According to DFT-PBE, InAl3As4 in P-43m (remark: doubtful) has a ⟨ε∞⟩ of 10.81 and a long-wavelength refractive index n∞ averaged over polarisation directions of 3.288.
According to DFT-PBE, wurtzite AlSb in P63mc (-1% biaxial strain in the (10-10) plane) (remark: doubtful) has a ⟨ε∞⟩ of 11.65. In experiments on unstrained AlSb (F-43m), the electronic permittivity is 10.24.
At the DFT-PBE level, MgCd2STe2 in Imm2 (+2% biaxial strain in the (100) plane) (remark: doubtful) shows a ⟨ε∞⟩ of 7.322 and a long-wavelength refractive index n∞ averaged over polarisation directions of 2.706.
At the PBE+D3(BJ) level, ZrSSe in P3m1 (remark: doubtful) shows a ⟨ε∞⟩ of 12.73.
According to DFT-PBEsol, Cd2ZnS2Se in Imm2 (remark: doubtful) has a ⟨ε∞⟩ of 6.794 and a long-wavelength refractive index n∞ averaged over polarisation directions of 2.607.
According to DFT-PBEsol, CuAu-ordered Ga2PAs (remark: doubtful) has a ⟨ε∞⟩ of 12.17 and a long-wavelength refractive index n∞ averaged over polarisation directions of 3.489.
According to DFT-PBEsol, HgMg3S3Se in P3m1 (remark: doubtful) has a ⟨ε∞⟩ of 5.444 and a long-wavelength refractive index n∞ averaged over polarisation directions of 2.333.
According to DFT-PBEsol, BiScO3 in Pm-3m (pressure: 5 GPa) (remark: doubtful) has a ⟨ε∞⟩ of 10.71 and a long-wavelength refractive index n∞ averaged over polarisation directions of 3.272.